Computed values

[GFN1-xTB (tight binding)] ordered Si0.5Ge0.5 (P-6m2, hexagonal), external pressure of 2 GPa: volume = 22.5 Å^3/atom
[RPBE] α-germanium monotelluride, uniaxially strained by +1.2% along [0001] (remark: without LO-TO splitting): highest Γ-point phonon frequency = 152 cm^-1 [measured: unstrained GeTe (R3m): highest zone-centre phonon = 123 cm⁻¹ (Raman)]
[PBE] In2NSb (P3m1): incompressibility = 51 GPa
[PBEsol] Al2GaIn2P5 (Cm, monoclinic), +2.25% biaxial strain parallel to (100): unit-cell edge length a = 13.17 Å, lattice constant b = 4.062 Å, length of lattice vector c = 9.967 Å, calculated density = 3.690 g/cm³, mean nearest-neighbour (NN) spacing = 2.416 Å, distance from indium to the closest atom in its first coordination shell = 2.537 Å
[LDA] As2Mg3P2Sb2 (Cmm2, orthorhombic), uniaxially strained by +1% along [010]: mean density of states in a window of roughly ±0.2 eV centred on EF = 0.241 states/eV per atom
[PBE] MnNiSb2 (P-3m1, trigonal) (remark: not the ground state): volume = 18.7 Å^3/atom
[PW91] beta-trisilicon tetranitride, +1% biaxial strain parallel to (10-10): hole effective mass mh* harmonically averaged over directions = 0.985 m0
[HSE06] S2Se4Sn3, two-dimensional structure: calculated bandgap energy = 1.57 eV
[vdW-DF] BrNiS (Pmmn, orthorhombic): mean density of states in a window of roughly ±0.2 eV centred on EF = 0.649 states/eV per atom, Voigt–Reuss–Hill shear modulus = 15.35 GPa, E_Hill = 38.80 GPa
[PET-MAD-S 1.6 (machine-learned potential)] Ag2AsClTl2 (Pmn2_1, orthorhombic), uniaxially strained by -2% along [001]: strain energy per atom = 0.782 meV per atom, uniaxial stress (tension positive) = -0.458 GPa
[PBE] IrCo3Si4 (R3) (remark: without LO-TO splitting): highest Γ-point phonon frequency = 421 cm^-1
[PBE] CrO6Pb2Ti (P4/mmm, tetragonal): mean density of states in a window of roughly ±0.2 eV centred on EF = 0.314 states/eV per atom, spin polarization near EF = 100 %, maximum atom-resolved spin moment = 1.899 μB